First-principles data

| formula | space group | case | method | remark | net moment [μB/atom] | lab value |
|---|---|---|---|---|---|---|
| Ag2Ti7Cr2O19 | C2/m | - | PBE+U | - | 0.13 | - |
| FeCoPtNi | Pmmm | +1.6% biaxial strain in (001), no Poisson relaxation | PBE | - | 1.41 | unstrained FeCoPtNi (alloy, Fm-3m): saturation moment per atom 1.452 μB (50 K, isothermal magnetization) |
| spinel chromium(II,III) oxide | Fd-3m | at 8 GPa | PBE | - | 0.29 | - |
| TaVS2Se2 | P3m1 | lattice parameters set to TaReS2Se2 values | r2SCAN+rVV10 | - | 0.14 | - |
| Mn3IrP | P-4m2 | - | HSE06 | - | 0.00 | - |
| CrPd3Co2O6 | C2/m | - | PBEsol | - | 0.25 | - |
| Fe2MnAsO6 | R3 | - | r²SCAN | - | 0.52 | - |
| BaYAgCuO5 | P4mm | under biaxial strain of -0.5% in the (001) plane | SCAN | - | 0.09 | - |
| BaSrRu2O6 | Fm-3m | - | PBEsol | - | 0.30 | - |
| PbCr2GeO6 | P4mm | - | r²SCAN | - | 0.40 | - |
| Sr2Cu3O4Cl2 | I4/mmm | lattice parameters set to Sr2Cu3O4Br2 values | PW91 | doubtful | 0.00 | - |
| CrOCl | - | sheet | RPBE+U | - | 1.00 | - |
| Sr2RuNbO6 | I4/m | under biaxial strain of -4.5% in the (001) plane | TPSS | - | 0.10 | - |
| TiCoNiGa | P4mm | - | r²SCAN | - | 0.33 | - |
| MnFeP2Se6 | - | sheet, on the lattice of MnFeP2S6 | r²SCAN | - | 0.50 | - |
| LiMnPO4 (lithium manganese phosphate) | I-4 | - | PBE+U | - | 0.71 | - |
| HfCrC | P3m1 | - | PBEsol | - | 0.21 | - |
| FeNbTe3 | P21/m | FM spin arrangement | vdW-DF-cx | - | 0.35 | - |
| LuCoFeO4 | R3m | - | PBE | - | 1.14 | - |
| CoCuAl | P3m1 | - | PBEsol | doubtful | 0.37 | - |
| Ni3Pt | Fm-3m | - | PBEsol | - | 0.44 | Ni0.75Pt0.25 (alloy): saturation moment per atom 0.44 μB |
| Bi2AlFeO6 | R3 | - | mBJ | not the ground state | 0.50 | - |
| Pb2TiMnO6 | P4/mmm | - | AM05 | - | 0.30 | - |
| Fe2Pt3Pd3 | P4mm | - | PBEsol | - | 1.07 | - |